Relaxed structures from a DFT study of Ru on Sc's site in Sc2O3 (Ia-3)

They can include metastable forms and reference structures, such as a clean host or a free molecule. Learned potentials proposed many of the starting structures, and made any amorphous part.

A periodic cell (O48RuSc31, charge -4, atomic moments summing to 1 μB), relaxed in HSE06:
80
Lattice="0 0 -9.8336 0 9.8336 0 9.8336 0 0" pbc="T T T"
Sc 0.014 4.906 -9.83
Sc 2.496 7.692 -9.729
O 6.308 3.634 -8.897
O 1.419 6.14 -8.863
O 3.518 1.317 -8.847
O 8.368 8.502 -8.748
O 8.723 1.596 -8.452
O 0.98 3.511 -8.526
O 8.555 5.838 -8.474
O 5.859 6.312 -8.531
O 4.068 8.479 -8.498
O 6.171 0.945 -8.443
O 3.668 4.008 -8.419
O 1.439 8.708 -8.245
Sc 4.925 2.459 -7.72
Sc 0.008 7.421 -7.742
Sc 7.766 0.048 -7.431
Sc 2.109 4.908 -7.357
Sc 7.038 4.938 -7.411
Sc 2.814 9.818 -7.362
Sc 9.812 2.473 -7.034
Sc 4.944 7.389 -7.015
O 1.305 0.976 -6.336
O 8.539 4.019 -6.287
O 3.627 5.859 -6.29
O 6.216 8.914 -6.307
O 4.005 1.402 -6.187
O 5.864 3.538 -6.204
O 0.929 6.297 -6.199
O 8.926 8.461 -6.227
O 6.303 6.199 -5.869
O 8.458 1.327 -5.826
O 1.398 3.643 -5.835
O 3.546 8.536 -5.819
Sc 7.384 7.757 -4.974
Sc 0.001 0.022 -4.935
Sc 4.921 0.004 -4.882
Sc 2.458 2.099 -4.907
Sc 7.387 2.814 -4.891
Sc 0.006 4.948 -4.884
Sc 4.925 4.921 -4.905
Sc 2.416 7.021 -4.901
O 6.277 1.313 -4.003
O 3.535 3.627 -3.974
O 8.409 6.232 -3.983
O 1.341 8.534 -4.028
O 8.422 8.989 -3.765
O 0.939 1.441 -3.7
O 8.912 3.548 -3.613
O 1.324 5.812 -3.559
O 3.979 6.307 -3.614
O 5.827 8.41 -3.621
O 3.61 0.921 -3.535
O 6.209 3.977 -3.521
Sc 4.903 2.413 -2.809
Sc 9.696 7.532 -2.751
Sc 2.815 4.945 -2.445
Sc 7.762 4.901 -2.441
Sc 7.069 9.724 -2.399
Sc 2.002 9.76 -2.373
Sc 0.085 2.411 -2.091
Sc 4.898 7.394 -2.073
O 8.389 1.193 -1.608
O 1.324 4.042 -1.368
O 6.239 5.875 -1.412
O 3.631 8.898 -1.355
O 5.79 1.373 -1.285
O 4.026 3.563 -1.293
O 8.937 6.191 -1.323
O 1.186 8.062 -1.298
O 1.633 1.435 -1.088
Ru 9.463 9.405 -1.022
O 8.466 3.645 -0.905
O 3.576 6.198 -0.906
O 6.198 8.528 -0.889
Sc 7.525 7.151 -0.117
Sc 4.884 0.024 -0.004
Sc 7.394 2.118 -0.006
Sc 2.488 2.834 -0.01
Sc 4.973 4.949 0.001

A periodic cell (O48RuSc31, charge -5), relaxed in HSE06 with forces of up to 0.13 eV/Å left:
80
Lattice="0 0 -9.8336 0 9.8336 0 9.8336 0 0" pbc="T T T"
Sc 4.894 0.026 -9.833
Sc 7.399 2.1 -9.809
Sc 2.463 7.703 -9.726
O 6.308 3.645 -8.894
O 1.414 6.136 -8.887
O 3.516 1.324 -8.847
O 8.194 8.531 -8.649
O 0.975 3.507 -8.535
O 8.541 5.857 -8.533
O 5.773 6.268 -8.484
O 4.078 8.497 -8.493
O 6.148 0.976 -8.42
O 8.713 1.609 -8.404
O 3.649 4.008 -8.432
O 1.463 8.718 -8.189
Sc 9.793 7.478 -7.815
Sc 4.909 2.487 -7.719
Sc 7.719 0.085 -7.375
Sc 2.091 4.923 -7.374
Sc 7.027 4.971 -7.439
Sc 2.837 9.832 -7.345
Sc 9.814 2.484 -7.023
Sc 4.942 7.397 -7.011
O 1.315 0.998 -6.33
O 8.531 4.035 -6.302
O 3.61 5.864 -6.293
O 6.2 8.938 -6.274
O 4.009 1.421 -6.171
O 5.853 3.56 -6.208
O 0.902 6.302 -6.235
O 8.929 8.474 -6.222
O 6.294 6.217 -5.861
O 8.468 1.355 -5.794
O 1.398 3.652 -5.838
O 3.556 8.546 -5.807
Sc 7.388 7.768 -4.971
Sc 0.008 0.022 -4.945
Sc 4.922 0.008 -4.854
Sc 2.452 2.108 -4.891
Sc 7.38 2.834 -4.899
Sc 4.915 4.938 -4.904
Sc 9.829 4.956 -4.906
Sc 2.4 7.019 -4.929
O 1.35 8.541 -4.084
O 6.288 1.327 -3.991
O 3.529 3.639 -3.97
O 8.396 6.225 -4.016
O 8.414 9.024 -3.787
O 0.934 1.432 -3.683
O 8.901 3.526 -3.619
O 1.335 5.789 -3.604
O 3.977 6.322 -3.612
O 5.836 8.424 -3.606
O 3.608 0.934 -3.523
O 6.192 3.984 -3.527
Sc 4.905 2.421 -2.803
Sc 9.709 7.524 -2.783
Sc 7.763 4.883 -2.449
Sc 2.805 4.965 -2.439
Sc 1.986 9.718 -2.378
Sc 7.123 9.732 -2.374
Sc 0.057 2.351 -2.061
Sc 4.907 7.408 -2.061
O 8.448 1.083 -1.42
O 1.321 4.001 -1.386
O 6.268 5.9 -1.415
O 9 6.097 -1.41
O 1.321 7.913 -1.433
O 5.815 1.388 -1.285
O 4.018 3.56 -1.297
O 3.649 8.928 -1.341
O 1.6 1.387 -1.063
Ru 9.528 9.171 -0.957
O 8.455 3.603 -0.921
O 3.596 6.207 -0.901
O 6.209 8.551 -0.906
Sc 7.674 7.254 -0.243
Sc 2.48 2.819 -0.023
Sc 0.011 4.898 -0.019
Sc 4.987 4.966 -0.002

A periodic cell (O48RuSc31, charge -3), relaxed in HSE06 with forces of up to 0.10 eV/Å left:
80
Lattice="0 0 -9.8336 0 9.8336 0 9.8336 0 0" pbc="T T T"
Sc 7.382 7.07 -9.821
O 3.519 1.304 -8.901
O 6.333 3.625 -8.879
O 8.417 8.567 -8.881
O 1.447 6.218 -8.746
O 0.959 3.568 -8.577
O 6.177 0.932 -8.46
O 8.763 1.526 -8.473
O 8.577 5.884 -8.483
O 5.885 6.318 -8.516
O 4.023 8.481 -8.524
O 1.321 8.877 -8.492
O 3.644 3.967 -8.423
Sc 0.004 7.429 -7.771
Sc 4.927 2.464 -7.731
Sc 7.756 0.04 -7.426
Sc 2.106 4.915 -7.365
Sc 7.049 4.937 -7.398
Sc 2.791 9.824 -7.422
Sc 9.826 2.473 -7.072
Sc 4.917 7.402 -7.023
O 1.286 0.931 -6.326
O 8.524 3.977 -6.331
O 3.624 5.88 -6.29
O 6.212 8.922 -6.304
O 3.975 1.398 -6.222
O 5.849 3.55 -6.211
O 0.899 6.347 -6.219
O 8.906 8.47 -6.219
O 1.371 3.621 -5.888
O 3.505 8.561 -5.851
O 8.455 1.301 -5.82
O 6.318 6.225 -5.844
Sc 4.91 0.012 -4.919
Sc 9.822 0.005 -4.903
Sc 2.453 2.138 -4.93
Sc 7.371 2.818 -4.923
Sc 4.884 4.934 -4.889
Sc 9.811 4.945 -4.948
Sc 2.411 7.013 -4.918
Sc 7.399 7.758 -4.909
O 6.282 1.315 -3.986
O 3.54 3.629 -4.026
O 8.459 6.24 -3.961
O 1.375 8.521 -3.877
O 0.933 1.411 -3.661
O 1.335 5.723 -3.741
O 8.87 3.527 -3.645
O 3.953 6.349 -3.585
O 5.848 8.459 -3.63
O 8.51 8.946 -3.563
O 3.613 0.964 -3.535
O 6.195 3.995 -3.532
Sc 4.87 2.51 -2.816
Sc 0.035 7.389 -2.64
Sc 7.72 4.922 -2.458
Sc 7.03 0.019 -2.446
Sc 2.084 0.052 -2.443
Sc 2.673 5.152 -2.307
Sc 9.822 2.438 -2.094
Sc 4.923 7.379 -2.071
O 8.518 0.987 -1.45
O 1.299 3.894 -1.416
O 6.201 5.841 -1.404
O 1.371 6.539 -1.42
O 3.568 8.898 -1.407
O 5.824 1.415 -1.304
O 3.951 3.58 -1.289
O 8.715 6.334 -1.311
O 1.434 1.298 -0.993
O 8.473 3.664 -0.961
O 6.273 8.565 -0.941
O 3.73 6.268 -0.794
Ru 0.113 9.649 -0.251
Sc 0.164 5.132 -0.165
Sc 2.342 7.707 -0.077
Sc 4.888 0.01 -0.008
Sc 7.426 2.121 -0.009
Sc 2.434 2.805 -0.003
Sc 4.953 4.914 0.001

A periodic cell (O48RuSc31, charge +5), relaxed in DD-RSH-CAM:
80
Lattice="0 0 -9.8336 0 9.8336 0 9.8336 0 0" pbc="T T T"
Ru 0.018 0.019 -9.816
Sc 4.919 0.005 -9.831
Sc 2.524 2.872 -9.76
Sc 0.002 4.919 -9.83
Sc 4.923 4.923 -9.829
Sc 2.572 7.672 -9.825
O 8.616 8.671 -9.149
O 3.548 1.31 -8.887
O 6.304 3.625 -8.881
O 1.38 6.297 -8.873
O 9.182 1.287 -8.671
O 5.875 6.309 -8.551
O 6.296 0.959 -8.453
O 0.947 3.548 -8.523
O 8.539 5.917 -8.455
O 3.914 8.462 -8.529
O 1.163 9.192 -8.548
O 3.63 3.979 -8.435
Sc 4.938 2.495 -7.691
Sc 9.828 7.264 -7.659
Sc 7.034 4.937 -7.351
Sc 7.672 0.009 -7.261
Sc 2.872 0.074 -7.309
Sc 2.143 4.938 -7.339
Sc 0.074 2.524 -6.962
Sc 4.903 7.36 -7.027
O 1.31 0.947 -6.286
O 8.565 3.97 -6.3
O 3.618 5.882 -6.289
O 8.876 8.456 -6.287
O 6.223 8.89 -6.299
O 3.979 1.398 -6.203
O 5.882 3.544 -6.215
O 0.952 6.304 -6.208
O 8.463 1.305 -5.919
O 1.398 3.63 -5.855
O 6.295 6.229 -5.875
O 3.534 8.565 -5.863
Sc 0.005 0.003 -4.914
Sc 4.924 0.005 -4.91
Sc 2.494 2.143 -4.896
Sc 7.36 2.807 -4.93
Sc 0.005 4.923 -4.91
Sc 4.922 4.922 -4.912
Sc 2.482 7.034 -4.896
Sc 7.347 7.702 -4.925
O 6.31 1.282 -3.958
O 3.544 3.618 -3.951
O 8.445 6.223 -3.967
O 1.378 8.54 -3.917
O 8.89 3.535 -3.611
O 3.958 6.294 -3.604
O 5.867 8.445 -3.61
O 3.625 0.953 -3.53
O 0.96 1.381 -3.537
O 6.229 3.958 -3.539
O 1.282 5.875 -3.525
O 8.536 8.904 -3.54
Sc 9.771 7.329 -2.857
Sc 4.938 2.482 -2.8
Sc 2.173 9.829 -2.569
Sc 2.806 4.903 -2.474
Sc 7.702 4.909 -2.486
Sc 6.977 9.771 -2.505
Sc 0.008 2.573 -2.161
Sc 4.908 7.347 -2.132
O 1.305 3.915 -1.371
O 6.223 5.867 -1.389
O 3.546 8.877 -1.378
O 5.917 1.378 -1.294
O 3.97 3.534 -1.269
O 8.904 6.294 -1.297
O 8.67 0.689 -1.219
O 0.687 8.616 -1.163
O 8.455 3.547 -0.958
O 3.534 6.223 -0.944
O 6.294 8.537 -0.929
O 1.283 1.165 -0.648
Sc 7.329 6.976 -0.063
Sc 7.265 2.174 -0.004

A periodic cell (O48RuSc31, charge +4, atomic moments summing to 1.2 μB), relaxed in DD-RSH-CAM with forces of up to 0.18 eV/Å left:
80
Lattice="0 0 -9.8336 0 9.8336 0 9.8336 0 0" pbc="T T T"
Sc 7.255 2.213 -9.767
Sc 9.817 4.935 -9.826
Ru 0.061 9.791 -9.783
O 3.354 1.197 -8.999
O 8.539 8.636 -9.042
O 6.307 3.679 -8.854
O 1.376 6.268 -8.874
O 8.984 1.316 -8.685
O 5.871 6.317 -8.556
O 0.939 3.568 -8.544
O 8.531 5.911 -8.457
O 3.921 8.459 -8.526
O 1.197 9.043 -8.496
O 6.142 0.991 -8.436
O 3.619 3.902 -8.444
Sc 9.817 7.325 -7.703
Sc 4.982 2.568 -7.61
Sc 2.121 4.93 -7.354
Sc 7.701 0.013 -7.345
Sc 7.052 4.975 -7.342
Sc 2.792 9.801 -7.26
Sc 0.042 2.491 -7.021
Sc 4.912 7.361 -7.03
O 1.293 0.947 -6.275
O 3.946 1.382 -6.293
O 8.552 3.969 -6.307
O 3.624 5.866 -6.297
O 8.87 8.465 -6.265
O 6.218 8.895 -6.319
O 5.89 3.556 -6.183
O 0.952 6.308 -6.227
O 8.45 1.309 -5.923
O 1.383 3.62 -5.874
O 6.298 6.237 -5.872
O 3.527 8.532 -5.853
Sc 4.92 0.005 -4.938
Sc 9.83 0.017 -4.918
Sc 2.463 2.133 -4.907
Sc 7.392 2.808 -4.912
Sc -0.001 4.932 -4.928
Sc 4.92 4.938 -4.893
Sc 2.454 7.02 -4.899
Sc 7.364 7.723 -4.947
O 6.293 1.292 -3.974
O 3.543 3.617 -3.962
O 8.448 6.249 -3.967
O 1.372 8.54 -3.926
O 5.851 8.444 -3.658
O 0.966 1.386 -3.564
O 8.896 3.543 -3.626
O 3.953 6.293 -3.617
O 3.623 0.951 -3.545
O 6.226 3.959 -3.537
O 1.275 5.873 -3.528
O 8.528 8.96 -3.517
Sc 4.924 2.477 -2.806
Sc 9.786 7.354 -2.823
Sc 2.807 4.918 -2.486
Sc 7.709 4.911 -2.482
Sc 2.139 9.831 -2.502
Sc 6.929 9.777 -2.54
Sc 0.037 2.555 -2.167
Sc 4.899 7.342 -2.142
O 8.689 0.722 -1.419
O 1.285 3.951 -1.391
O 6.205 5.858 -1.388
O 3.589 8.875 -1.375
O 5.938 1.37 -1.272
O 3.956 3.535 -1.285
O 8.877 6.271 -1.31
O 0.812 8.512 -1.18
O 8.45 3.527 -0.966
O 3.526 6.22 -0.953
O 6.286 8.506 -0.972
O 1.344 1.194 -0.779
Sc 7.356 6.994 -0.058
Sc 2.416 2.909 -0.006
Sc 4.906 4.94 -0.007
Sc 2.508 7.696 -0.002
Sc 4.986 9.74 -0.024

A periodic cell (O48RuSc31, charge +3, atomic moments summing to 2.1 μB), relaxed in DD-RSH-CAM:
80
Lattice="0 0 -9.8336 0 9.8336 0 9.8336 0 0" pbc="T T T"
Sc 4.918 0.007 -9.829
Ru 9.786 0.048 -9.774
Sc 2.486 2.821 -9.786
Sc 0.006 4.91 -9.83
Sc 2.553 7.68 -9.781
O 8.495 8.65 -9.023
O 3.553 1.304 -8.882
O 6.304 3.611 -8.888
O 1.379 6.267 -8.874
O 9.043 1.333 -8.636
O 5.866 6.306 -8.559
O 6.266 0.96 -8.46
O 0.951 3.551 -8.527
O 3.616 3.967 -8.45
O 8.531 5.91 -8.463
O 3.933 8.456 -8.519
O 1.19 9.038 -8.538
Sc 4.929 2.476 -7.714
Sc 9.823 7.342 -7.712
Sc 2.122 4.935 -7.364
Sc 7.028 4.926 -7.372
Sc 7.698 -0.001 -7.328
Sc 2.819 0.053 -7.348
Sc 0.053 2.498 -6.995
Sc 4.907 7.36 -7.023
O 1.301 0.956 -6.281
O 8.552 3.961 -6.308
O 3.609 5.879 -6.292
O 8.874 8.459 -6.261
O 6.219 8.883 -6.311
O 3.965 1.388 -6.222
O 5.874 3.54 -6.221
O 0.944 6.311 -6.223
O 8.455 1.301 -5.912
O 1.389 3.625 -5.871
O 6.289 6.215 -5.88
O 3.524 8.56 -5.867
Sc 4.933 0.003 -4.937
Sc 9.823 0.014 -4.918
Sc 2.479 2.14 -4.925
Sc 7.367 2.805 -4.93
Sc 0.001 4.901 -4.929
Sc 4.915 4.917 -4.92
Sc 2.47 7.031 -4.909
Sc 7.349 7.708 -4.94
O 6.31 1.283 -3.967
O 3.542 3.617 -3.961
O 8.436 6.183 -3.988
O 1.38 8.557 -3.892
O 0.971 1.393 -3.58
O 8.888 3.517 -3.614
O 3.954 6.291 -3.615
O 5.857 8.446 -3.629
O 8.515 8.873 -3.564
O 3.646 0.961 -3.54
O 6.226 3.961 -3.54
O 1.28 5.865 -3.542
Sc 9.762 7.312 -2.915
Sc 4.943 2.482 -2.809
Sc 2.197 0.066 -2.561
Sc 2.8 4.9 -2.468
Sc 7.715 4.889 -2.479
Sc 6.999 9.78 -2.488
Sc 0 2.485 -2.117
Sc 4.903 7.352 -2.128
O 1.296 3.916 -1.376
O 6.239 5.866 -1.389
O 3.528 8.868 -1.374
O 8.621 0.799 -1.294
O 5.899 1.377 -1.305
O 3.962 3.524 -1.288
O 8.939 6.319 -1.311
O 0.702 8.414 -1.159
O 8.453 3.577 -0.96
O 6.265 8.525 -0.956
O 3.536 6.21 -0.944
O 1.306 1.154 -0.817
Sc 7.318 2.128 -0.02
Sc 4.923 4.907 -0.004
Sc 7.343 7.01 -0.049

A periodic cell (O48RuSc31, charge +2, atomic moments summing to 3 μB), relaxed in DD-RSH-CAM:
80
Lattice="0 0 -9.8336 0 9.8336 0 9.8336 0 0" pbc="T T T"
Sc 2.482 2.827 -9.788
Sc 2.482 7.725 -9.83
O 8.514 8.632 -9.036
O 3.555 1.309 -8.883
O 6.311 3.608 -8.891
O 1.375 6.264 -8.879
O 9.034 1.317 -8.633
O 5.868 6.306 -8.556
O 6.264 0.956 -8.459
O 0.952 3.554 -8.528
O 8.532 5.906 -8.461
O 3.927 8.459 -8.537
O 1.201 9.034 -8.518
O 3.62 3.969 -8.447
Sc 4.934 2.471 -7.719
Sc 9.825 7.351 -7.728
Sc 2.826 0.048 -7.353
Sc 7.725 0.006 -7.353
Sc 2.116 4.934 -7.365
Sc 7.027 4.926 -7.375
Sc 0.047 2.483 -7.008
Sc 4.907 7.371 -7.031
O 1.307 0.953 -6.28
O 8.549 3.964 -6.308
O 3.613 5.877 -6.296
O 8.877 8.457 -6.266
O 6.223 8.888 -6.313
O 3.968 1.389 -6.216
O 5.875 3.54 -6.222
O 0.944 6.311 -6.228
O 8.458 1.3 -5.907
O 1.387 3.621 -5.866
O 6.292 6.217 -5.879
O 3.526 8.551 -5.872
Sc 4.915 0 -4.92
Sc 9.832 -0.001 -4.918
Sc 2.47 2.117 -4.901
Sc 7.37 2.805 -4.928
Sc 4.915 4.917 -4.92
Sc 9.832 4.917 -4.919
Sc 2.46 7.028 -4.911
Sc 7.361 7.715 -4.938
O 6.305 1.282 -3.967
O 3.539 3.615 -3.959
O 8.444 6.211 -3.972
O 1.374 8.533 -3.928
O 0.956 1.375 -3.57
O 8.887 3.522 -3.612
O 3.956 6.294 -3.62
O 5.862 8.445 -3.626
O 8.523 8.879 -3.556
O 3.607 0.945 -3.524
O 6.216 3.957 -3.542
O 1.28 5.869 -3.529
Sc 4.924 2.462 -2.808
Sc 9.784 7.35 -2.829
Sc 2.804 4.908 -2.465
Sc 7.715 4.898 -2.474
Sc 2.107 9.826 -2.484
Sc 7.006 9.785 -2.486
Sc 0.005 2.482 -2.11
Sc 4.897 7.362 -2.121
O 1.299 3.927 -1.377
O 6.21 5.864 -1.391
O 3.569 8.877 -1.377
O 8.632 0.799 -1.32
O 5.906 1.375 -1.304
O 3.963 3.528 -1.286
O 8.879 6.278 -1.312
O 0.798 8.515 -1.203
O 8.457 3.569 -0.958
O 6.278 8.524 -0.956
O 3.522 6.224 -0.948
O 1.316 1.201 -0.8
Sc 7.349 7.006 -0.051
Ru -0.001 0 -0.001
Sc 4.917 0 -0.003
Sc 7.35 2.107 -0.009
Sc 4.916 4.916 -0.003
Sc 9.833 4.916 -0.002

A periodic cell (O48RuSc31, charge +1, atomic moments summing to 2 μB), relaxed in DD-RSH-CAM:
80
Lattice="0 0 -9.8336 0 9.8336 0 9.8336 0 0" pbc="T T T"
Sc 2.466 2.809 -9.805
Sc 2.461 7.733 -9.83
O 8.483 8.611 -8.98
O 3.551 1.303 -8.882
O 6.308 3.611 -8.889
O 1.376 6.248 -8.88
O 8.974 1.349 -8.612
O 5.867 6.306 -8.551
O 6.247 0.955 -8.459
O 0.953 3.55 -8.533
O 3.617 3.967 -8.45
O 8.531 5.896 -8.459
O 3.937 8.457 -8.536
O 1.221 8.978 -8.486
Sc 4.929 2.467 -7.724
Sc 9.826 7.372 -7.736
Sc 2.809 0.031 -7.369
Sc 7.732 0.006 -7.374
Sc 2.111 4.93 -7.369
Sc 7.026 4.923 -7.379
Sc 0.03 2.467 -7.026
Sc 4.909 7.375 -7.03
O 1.302 0.954 -6.284
O 8.544 3.965 -6.308
O 3.614 5.873 -6.297
O 8.877 8.457 -6.25
O 6.22 8.886 -6.31
O 3.965 1.385 -6.218
O 5.872 3.539 -6.221
O 0.946 6.309 -6.225
O 8.457 1.3 -5.897
O 1.384 3.618 -5.869
O 6.294 6.216 -5.876
O 3.527 8.546 -5.871
Sc 4.915 0 -4.919
Sc 9.832 -0.001 -4.919
Sc 2.466 2.112 -4.905
Sc 7.374 2.806 -4.926
Sc 4.915 4.916 -4.92
Sc 9.832 4.917 -4.919
Sc 2.456 7.027 -4.913
Sc 7.366 7.721 -4.933
O 6.305 1.286 -3.967
O 3.538 3.616 -3.962
O 8.447 6.214 -3.969
O 1.375 8.532 -3.939
O 0.954 1.376 -3.588
O 8.885 3.524 -3.615
O 3.959 6.295 -3.621
O 5.865 8.448 -3.623
O 8.528 8.879 -3.552
O 3.61 0.947 -3.526
O 6.215 3.96 -3.541
O 1.285 5.868 -3.53
Sc 4.922 2.457 -2.809
Sc 9.801 7.366 -2.812
Sc 2.805 4.91 -2.461
Sc 7.72 4.902 -2.47
Sc 2.1 9.827 -2.463
Sc 7.023 9.802 -2.47
Sc 0.005 2.461 -2.103
Sc 4.902 7.366 -2.115
O 8.611 0.855 -1.35
O 1.299 3.938 -1.378
O 6.213 5.866 -1.388
O 3.585 8.878 -1.378
O 5.895 1.376 -1.304
O 3.964 3.528 -1.291
O 8.879 6.282 -1.307
O 0.856 8.484 -1.224
O 8.457 3.585 -0.958
O 6.282 8.529 -0.957
O 1.349 1.222 -0.861
O 3.524 6.222 -0.95
Ru -0.001 0 -0.002
Sc 4.916 0 -0.003
Sc 7.371 2.1 -0.008
Sc 4.916 4.916 -0.003
Sc 9.832 4.916 -0.002
Sc 7.365 7.023 -0.034

A periodic cell (O48RuSc31, atomic moments summing to 1 μB), relaxed in DD-RSH-CAM:
80
Lattice="0 0 -9.8336 0 9.8336 0 9.8336 0 0" pbc="T T T"
Sc 7.387 2.093 -9.829
Sc 2.451 2.799 -9.824
O 3.536 1.302 -8.881
O 6.299 3.618 -8.886
O 1.374 6.231 -8.884
O 8.457 8.585 -8.912
O 6.206 0.952 -8.454
O 8.882 1.382 -8.535
O 0.949 3.542 -8.539
O 3.61 3.965 -8.454
O 8.526 5.885 -8.457
O 5.866 6.305 -8.544
O 3.951 8.459 -8.537
O 1.262 8.909 -8.47
Sc 4.915 2.462 -7.727
Sc 9.824 7.391 -7.744
Sc 2.795 0.013 -7.38
Sc 7.731 0.013 -7.384
Sc 2.104 4.926 -7.379
Sc 7.021 4.92 -7.381
Sc 0.004 2.458 -7.033
Sc 4.908 7.382 -7.032
O 1.293 0.957 -6.292
O 8.531 3.967 -6.302
O 3.612 5.872 -6.299
O 6.21 8.885 -6.304
O 3.96 1.384 -6.219
O 5.867 3.537 -6.217
O 0.943 6.304 -6.227
O 8.875 8.456 -6.232
O 8.453 1.305 -5.87
O 1.382 3.627 -5.87
O 6.294 6.217 -5.875
O 3.528 8.543 -5.872
Sc 4.912 0.002 -4.919
Sc 9.83 0.002 -4.919
Sc 2.457 2.113 -4.912
Sc 7.374 2.809 -4.917
Sc 4.913 4.919 -4.92
Sc 9.829 4.919 -4.919
Sc 2.45 7.028 -4.92
Sc 7.368 7.726 -4.927
O 6.299 1.296 -3.965
O 3.535 3.622 -3.963
O 8.446 6.214 -3.968
O 1.375 8.535 -3.967
O 0.951 1.383 -3.607
O 8.882 3.532 -3.613
O 3.959 6.298 -3.623
O 5.866 8.453 -3.621
O 3.612 0.953 -3.534
O 6.209 3.965 -3.536
O 1.289 5.87 -3.534
O 8.529 8.881 -3.545
Sc 4.916 2.455 -2.805
Sc 9.821 7.381 -2.805
Sc 2.802 4.917 -2.457
Sc 7.721 4.912 -2.46
Sc 2.093 9.826 -2.455
Sc 7.031 9.824 -2.459
Sc 0 2.449 -2.094
Sc 4.909 7.376 -2.113
O 8.56 0.932 -1.367
O 1.295 3.954 -1.378
O 6.211 5.871 -1.385
O 3.614 8.884 -1.384
O 5.877 1.376 -1.303
O 3.96 3.532 -1.295
O 8.877 6.295 -1.301
O 0.944 8.456 -1.305
O 8.453 3.608 -0.952
O 3.528 6.221 -0.952
O 6.292 8.538 -0.956
O 1.37 1.255 -0.929
Sc 4.912 0.002 -0.003
Ru 9.83 0.003 -0.003
Sc 4.912 4.919 -0.002
Sc 9.828 4.92 -0.002
Sc 7.374 7.038 -0.016
Sc 2.437 7.746 -0.009

A periodic cell (O48RuSc31, charge -1), relaxed in DD-RSH-CAM:
80
Lattice="0 0 -9.8336 0 9.8336 0 9.8336 0 0" pbc="T T T"
Sc 7.405 2.084 -9.828
O 3.538 1.303 -8.883
O 6.298 3.613 -8.885
O 1.382 6.206 -8.893
O 8.426 8.502 -8.853
O 6.205 0.943 -8.454
O 8.852 1.406 -8.504
O 0.952 3.538 -8.534
O 3.621 3.966 -8.451
O 8.536 5.857 -8.456
O 5.871 6.297 -8.541
O 3.977 8.455 -8.541
O 1.332 8.852 -8.428
Sc 0.007 7.406 -7.752
Sc 4.92 2.455 -7.731
Sc 2.796 0.002 -7.395
Sc 2.105 4.92 -7.382
Sc 7.029 4.912 -7.385
Sc 7.748 9.827 -7.408
Sc 0.001 2.441 -7.039
Sc 4.918 7.381 -7.033
O 1.302 0.953 -6.296
O 8.535 3.962 -6.298
O 3.619 5.869 -6.301
O 6.218 8.881 -6.303
O 3.965 1.385 -6.214
O 5.868 3.534 -6.216
O 0.951 6.298 -6.223
O 8.889 8.451 -6.21
O 8.455 1.296 -5.858
O 1.384 3.623 -5.869
O 6.299 6.212 -5.873
O 3.536 8.537 -5.874
Sc -0.001 0 -4.919
Sc 4.916 0 -4.92
Sc 2.455 2.106 -4.915
Sc 7.38 2.803 -4.916
Sc 4.916 4.917 -4.92
Sc 9.832 4.916 -4.919
Sc 2.451 7.03 -4.923
Sc 7.376 7.728 -4.924
O 6.296 1.296 -3.963
O 3.535 3.621 -3.966
O 8.448 6.211 -3.969
O 1.378 8.537 -3.98
O 0.942 1.383 -3.63
O 8.88 3.533 -3.617
O 3.963 6.299 -3.625
O 5.865 8.449 -3.627
O 3.612 0.952 -3.535
O 6.21 3.963 -3.535
O 1.295 5.872 -3.539
O 8.529 8.88 -3.541
Sc 4.912 2.451 -2.805
Sc 9.83 7.393 -2.799
Sc 2.801 4.92 -2.454
Sc 7.726 4.913 -2.458
Sc 2.082 0.008 -2.43
Sc 7.036 9.83 -2.444
Sc 9.824 2.427 -2.086
Sc 4.911 7.378 -2.109
O 8.501 0.98 -1.408
O 1.294 3.977 -1.38
O 6.209 5.867 -1.386
O 3.625 8.89 -1.385
O 5.856 1.378 -1.299
O 3.961 3.537 -1.3
O 8.879 6.295 -1.307
O 0.981 8.426 -1.334
O 1.406 1.331 -0.983
O 3.533 6.22 -0.955
O 6.294 8.53 -0.955
O 8.45 3.627 -0.946
Ru 0 0 -0.001
Sc 4.915 0 -0.003
Sc 2.44 2.796 -0.001
Sc 4.915 4.917 -0.002
Sc 9.832 4.916 -0.002
Sc 7.392 7.037 -0.005
Sc 2.427 7.749 -0.01
